First-principles data

Q: What does hybrid DFT (HSE06) give for Cs2PdSe8 in I4_1/acd?
A: The E_f is -0.59 eV per atom.

Task: estimate the RPBE result for EuPd2Si2 in I4/mmm (remark: without LO-TO splitting).
Answer: top zone-centre optical mode 336 cm⁻¹
In experiments on it, the highest zone-centre phonon is 339 cm⁻¹ (tetragonal ThCr2Si2-type, single crystal, 300 K, Raman scattering).

Q: What does SCAN give for α-elemental thallium?
A: The elastic constant C33 is 53.8 GPa, the elastic constant C44 is 7.4 GPa and the elastic constant C66 is 2.4 GPa.
When it is measured, the C33 is 52.8 GPa (single crystal, 300 K, ultrasonic pulse-echo), the C44 is 7.2 GPa (α-Tl, hcp) and the C66 is 2.7 GPa (hexagonal, single crystal, 298 K).

Task: estimate the DFT (PBE) result for CuAl2-type dimanganese boride.
Answer: V/N 8.9 Å^3/atom
As measured, it has a volume of 9.29 Å³/atom (diffraction).

Q: What does revPBE give for CsCl-type TmZn?
A: The isotropic shear modulus is 34.8 GPa, the isotropic modulus of elasticity E is 87.8 GPa, the Poisson's ratio of a randomly oriented polycrystal is 0.262, the elastic constant C11 is 91.7 GPa, the elastic constant C12 is 46.3 GPa and the elastic constant C13 is 46.3 GPa.
In the lab, it shows a shear modulus of 38.1 GPa (single crystal, 300 K, Hill average of measured single-crystal elastic constants), a Young's modulus of 97 GPa (single crystal, 300 K, Hill average of measured single-crystal elastic constants), a Poisson's ratio of 0.27 (single crystal, 300 K, Hill average of measured single-crystal elastic constants), a C11 of 103.03 GPa (300 K) and a C12 of 55.23 GPa (300 K).

Task: estimate the DFT (PBEsol) result for dolomite calcium magnesium dicarbonate.
Answer: E_f -2.24 eV per atom
Experimentally, it has a formation enthalpy of -2326.3 kJ/mol, or -2.411 eV/atom (298.15 K).

Q: What does DFT (LDA) give for Pt2B in P6_3/mmc?
A: The E_f is -0.19 eV per atom.

Task: estimate the DFT (PBEsol) result for tetragonal Fe2B in I4/mcm.
Answer: E_f -0.35 eV per atom
In experiments on it, the formation enthalpy is -66.89 kJ/mol (powder, 298 K).

Q: What does MS2 give for perovskite YTiO3?
A: The magnetic moment is 0.20 Bohr magnetons per atom.
In experiments on it, the saturation moment per atom is 0.166 μB (single crystal).

Q: What does DFT (PBEsol) give for karrooite (magnesium dititanate) in Cmcm?
A: The calculated electronic band gap is 2.83 eV.
Measurements on MgTi2O5 (Cmcm) find a band gap of 3.6 eV (298 K).

Task: estimate the RPBE result for chromium dichloride in Pnnm (remark: it relaxed far from the starting structure).
Answer: cell length a 7.322 Å, unit cell dimension b 9.166 Å and cell parameter along the c axis 3.425 Å
As measured, it has a = 6.621, b = 5.957, c = 3.48 Å (diffraction, on the paper's own axes).

Task: estimate the revPBE+D3 result for orthorhombic samarium orthochromite.
Answer: V/N 11.3 Å^3/atom
Experiment gives SmCrO3 (Pm-3m) a volume of 11.50 Å³/atom (diffraction).

Q: What does r2SCAN+U give for spinel cadmium dichromium tetraoxide in Fd-3m?
A: The spin moment at the Cr site is 2.50 μ_B.

Q: What does optB88-vdW give for Ti3AlC2 in P63/mmc?
A: The elastic constant C33 is 292 GPa, the elastic constant C44 is 117 GPa and the elastic constant C66 is 138 GPa.

Task: estimate the DFT (r2SCAN) result for HoRh in Pm-3m.
Answer: cell length a 3.386 Å
As measured, it has a = 3.377 Å (diffraction).

Q: What does DFT (r2SCAN) give for MgIn2S4 in Imma?
A: The E_f is -1.05 eV per atom.

Task: estimate the PBE+D3 result for tetragonal sodium tetrathiophosphate (remark: the highest polar mode's).
Answer: TO phonon frequency at Γ 549 cm⁻¹

Task: estimate the r2SCAN+D3 result for type-I clathrate K4Si23.
Answer: V/N 19.9 Å^3/atom
As measured, it has a volume of 20.24 Å³/atom (diffraction).

Q: What does PBE+D3 give for niobium(V) fluoride in C2/m?
A: The cell length a is 9.750 Å, the unit cell dimension b is 14.629 Å, the cell parameter along the c axis is 5.210 Å and the unit-cell angle β is 95.79 degrees.
Experiment gives it a = 9.486, b = 14.297, c = 4.989 Å (single crystal, 100 K, single-crystal XRD, on the paper's own axes).

Task: estimate the HSEsol result for Ba2TbNbO6 in I4/m.
Answer: static k value 41.2
As measured, Ba(Tb0.5Nb0.5)O3 (alloy, complex perovskite) has a static permittivity of 39 (at microwave frequency).

Q: What does HSE06+D3 give for LiMgVO4 in Cmcm?
A: The cell length a is 5.566 Å, the unit cell dimension b is 8.479 Å and the cell parameter along the c axis is 6.139 Å.
As measured, LiMgVO4 (Cmcm) has a = 5.628, b = 8.612, c = 6.238 Å (293 K, diffraction, on the paper's own axes).

Task: estimate the DFT (r2SCAN) result for antifluorite diberyllium boride.
Answer: cohesive energy per atom 4.54 eV per atom

Task: estimate the DFT (PBE) result for lithium indium disulfide in Pna2_1.
Answer: cell length a 6.986 Å, unit cell dimension b 8.152 Å and cell parameter along the c axis 6.580 Å
As measured, it has a = 6.887, b = 8.05, c = 6.474 Å (diffraction, on the paper's own axes).

Task: estimate the B3LYP result for KAsSe2 in Cc.
Answer: cell length a 8.027 Å, unit cell dimension b 11.573 Å, cell parameter along the c axis 13.051 Å and unit-cell angle β 107.21 degrees

Q: What does DFT (r2SCAN) give for CdCl2-type cobaltous chloride in R-3m?
A: The V/N is 21.7 Å^3/atom.
Experimentally, it has a volume of 21.09 Å³/atom (diffraction).

Q: What does optB88-vdW give for Pb in Fm-3m?
A: The V/N is 31.7 Å^3/atom.
In the lab, it shows a volume of 30.33 Å³/atom (diffraction).

Task: estimate the revTPSS result for HoMnO3 in P63cm (remark: 4f moments left out).
Answer: spin moment at the Mn site 3.08 μ_B
When it is measured, the ordered moment is 3.1 μB (for Mn, 2 K, neutron powder diffraction).

Q: What does BLYP give for hcp elemental erbium?
A: The elastic constant C33 is 83.1 GPa, the elastic constant C44 is 26.4 GPa and the elastic constant C66 is 26.9 GPa.
When it is measured, the C33 is 85.54 GPa (hexagonal, single crystal, 298 K) and the C44 is 28.1 GPa (hcp, single crystal, 298 K).

Task: estimate the r2SCAN+D3 result for Ti2GeC MAX phase in P6_3/mmc.
Answer: sound velocity, longitudinal 7.63 km s⁻¹, transverse speed of sound 4.57 km s⁻¹ and Debye temp. 638 K
Measurements on Ti2GeC (P63/mmc) find a Debye temperature of 728 K (211 MAX phase, from elastic constants).

Task: estimate the vdW-DF3-opt2 result for TlTaS3 in Pnma.
Answer: V/N 22.9 Å^3/atom
In experiments on it, the volume is 22.97 Å³/atom (diffraction).

Task: estimate the DD-RSH-CAM with spin-orbit coupling result for antifluorite disodium telluride (on the r2SCAN+rVV10 structure).
Answer: calculated smallest valence-to-conduction band separation at the same k-point 3.67 eV

Q: What does r2SCAN+rVV10 give for Cu3CdTi4O12 in Im-3 (remark: in its own antiferromagnetic order)?
A: The magnetic moment is 0.00 Bohr magnetons per atom.